HfTiO4 [Pmn21], -3.6% biaxial strain in the (010) plane
functional: DFT (PBEsol)
cell volume per atom: 17.7 Å³ per atom

Sr2HfSnO6 [P4/m], external pressure of 8 GPa
functional: HSE06@PBE
calculated smallest direct gap: 6.234 eV

Ge2SeCTe5 [P3m1]
functional: DFT (PBE)
remark: doubtful: it includes the strain energy of another functional's geometry
formation energy per atom: 0.48 eV atom⁻¹

Hf2Zr2SnS10 [P-3m1], -0.75% (0001) biaxial strain
functional: DFT-LDA
calculated band-gap energy: 0.60 eV

MoSi4C5 [P3m1]
functional: GFN1-xTB (tight binding)
cell volume per atom: 11.9 Å³ per atom

NbTa [P4/mmm]
functional: AM05
remark: without LO-TO splitting
highest optical phonon frequency at Γ: 193 cm^-1

NaLaHfZrO6 [F-43m]
functional: r2SCAN meta-GGA
calculated smallest direct gap: 3.261 eV

farringtonite Mg3P2O8 [P21/c]
functional: DFT (PBE)
cell volume per atom: 12.6 Å³ per atom
measured: volume 12.24 Å³/atom (296 K, diffraction)

BaMg2Bi2 [P-3m1]
functional: r2SCAN meta-GGA
calculated smallest direct gap: 1.052 eV

Pb2Cd2SnS5 [R3m]
functional: PET-OMAD-S (machine-learned potential)
softest optical mode frequency at q = 0 (negative if unstable): 38.97 cm^-1

Na2YTe2F [Cmmm]
functional: HSE06@PBE
calculated smallest direct gap: 2.104 eV

antifluorite Mg2Sn [Fm-3m], at 1 GPa
functional: MACE-MPA-0 (machine-learned potential)
remark: without LO-TO splitting
highest optical phonon frequency at Γ: 206 cm^-1
measured: Mg2Sn (antifluorite, Fm-3m) at ambient pressure: highest zone-centre phonon 221 cm⁻¹ (ceramic, 300 K, Raman spectroscopy)

SnGeSi [P3m1]
functional: DFT (PBEsol)
remark: doubtful: it includes the strain energy of another functional's geometry
formation energy per atom: 0.12 eV atom⁻¹

K2NiF4-type Ba2ZrO4, -3% uniaxial deformation along [110]
functional: RPBE
remark: doubtful: it includes the strain energy of another functional's geometry
energy difference ΔE with respect to the unstrained lattice: 11.31 meV/atom

LaLuTi2O6 [P4/mmm]
functional: MACE-MPA-0 (machine-learned potential)
cell volume per atom: 11.9 Å³ per atom

TaRu3 [Pm-3m], +0.5% uniaxial strain along [110]
functional: PET-OMat-S (machine-learned potential)
energy difference ΔE with respect to the unstrained lattice: 0.347 meV/atom
uniaxial stress σ (positive in tension): 1.493 GPa

Ti3Zn [Pm-3m]
functional: r2SCAN meta-GGA
bulk modulus K: 116 GPa

Ba4Zr3SnO12 [P4/mmm], under biaxial strain of +2% in the (001) plane, other dimensions fixed
functional: MACE-MPA-0 (machine-learned potential)
softest optical mode frequency at q = 0 (negative if unstable): 47.81 cm^-1

BeZnSeTe [P3m1]
functional: PBE+D3(BJ)
remark: without LO-TO splitting
highest optical phonon frequency at Γ: 519 cm^-1

Zn6WTeN8 [Pm], +2.4% uniaxial strain along [001]
functional: DFT (PBEsol)
cell volume per atom: 12.4 Å³ per atom

H2Hg2SiO5 [Imm2]
functional: revTPSS
remark: doubtful
harmonic mean of the directional hole effective masses: 1.884 mₑ

InGa2Al3N6 [P3m1], -2.4% (11-20) biaxial strain
functional: DFT (PBEsol)
unit-cell edge length a: 3.157 Å
cell parameter along the c axis: 15.27 Å
mass density: 5.174 g/cc
average nearest-neighbour interatomic distance: 1.902 Å
min. N–1NN distance: 1.852 Å
maximum first-shell bond length around nitrogen: 2.146 Å

LaScAl2O6 [I-42m]
functional: r2SCAN meta-GGA
harmonic mean of the directional hole effective masses: 1.073 mₑ

HfSn2GeO8 [Cmm2]
functional: MACE-MPA-0 (machine-learned potential)
formation energy per atom: -2.24 eV atom⁻¹

1T-TaS2 [P-3m1], -0.5% uniaxial strain along [1-100]
functional: PBE+D3(BJ)
mean strain normal to the load axis: 0.087 %

CoRu [P63/mmc]
functional: BLYP
cell volume per atom: 13.1 Å³ per atom

ordered Mg0.25Zn0.75O [Amm2], +2.25% uniaxial deformation along [001]
functional: DFT (PBE)
cell volume per atom: 13.0 Å³ per atom

LiAg3 [P63/mmc], +2% (0001) biaxial strain
functional: MS2
total density of states (TDOS) at EF: 0.308 states/eV per atom

NbMoN2 [P63/mmc]
functional: rSCAN
density of electronic states g(E) within roughly 0.2 eV on either side of the Fermi level: 0.312 states/eV per atom

GaSe [I4/mcm], +2.4% uniaxial deformation along [110]
functional: r2SCAN meta-GGA
energy difference ΔE with respect to the unstrained lattice: 1.612 meV/atom
uniaxial stress σ (positive in tension): 1.008 GPa

rock-salt InP [Fm-3m]
functional: PET-OMAD-S (machine-learned potential)
elastic-constant Debye temperature TD: 307.1 K
measured: InP (zincblende, F-43m): Debye temperature 424 K (200 K, calorimetric)

Li2CdPb [Fm-3m], at the lattice parameters of Li2CdSb
functional: DFT (PBEsol)
density of electronic states g(E) within roughly 0.2 eV on either side of the Fermi level: 0.321 states/eV per atom